First-principles data

- tetragonal potassium hyperoxide: vdW-DF3-opt2 spin moment of O 0.33 μB
- 1:2 ordered perovskite barium magnesium tantalum oxide: revPBE (remark: of the electrons alone, at long wavelengths) refractive index 2.12, birefringence 0.0302
- marcasite-type osmium diphosphide: r2SCAN, corrected for spin-orbit coupling energy of formation -0.59 eV/atom; vs experimental value: formation enthalpy = -33 kcal/mol (298 K)
- bismuth copper selenium oxide [P4/nmm]: DFT-r2SCAN elastic constant C66 43.7 GPa
- Ta4AlC3 [P6_3/mmc]: PET-OMAD, harmonic, on a structure that the potential relaxed and DFT didn't (remark: without LO-TO splitting) top optical phonon 700 cm-1; vs experimental value: highest zone-centre phonon = 685 cm⁻¹ (α, highest Raman-active mode, E1g, Raman spectroscopy)
- Gd5Si3 [P6_3/mcm]: r2SCAN+D4 net moment 4.75 μB/atom
- terbium(III) phosphate [I4_1/amd]: B3LYP bulk modulus 140 GPa
- L12 NbRh3: r2SCAN+rVV10 lattice constant a 3.855 Å; vs experimental value: a = 3.865 Å (L1_2)
- Tl3TaS4 [I-43m]: vdW-DF-cx lattice constant a 7.613 Å; vs experimental value: a = 7.67 Å (diffraction)
- MgCu2-type lanthanum dialuminide: vdW-DF2 bulk modulus 60 GPa; vs experimental value: bulk modulus = 69 GPa
- chromic fluoride [R-3c]: BEEF-vdW (remark: in its own antiferromagnetic order) net moment 0.00 μB/atom
- fcc Ca [Fm-3m]: DFT-PBE longitudinal speed of sound 4.20 km/s, transverse speed of sound 2.26 km/s, Debye temperature 210 K; vs experimental value: longitudinal speed of sound = 4180 m/s (fcc (A1), 348 K), transverse speed of sound = 2210 m/s (α (Cu type, fcc)), Debye temperature = 230 K (fcc, 298 K, calorimetric)
- Li2WO4 [R-3]: BLYP lattice constant a 14.654 Å, lattice constant c 9.767 Å; vs experimental value: a = 14.361, c = 9.602 Å (phenakite type, single crystal, X-ray diffraction)
- scheelite-type potassium metaperiodate: revPBE+D3 volume 18.1 Å³/atom; vs experimental value: volume = 17.49 Å³/atom (diffraction)
- cyanospinel zinc potassium cyanide: r2SCAN+D3 lattice constant a 12.433 Å; vs experimental value: a = 12.529 Å
- chalcopyrite AGS: r2SCANh (remark: the highest of several in any direction) LO phonon at Γ 397 cm⁻¹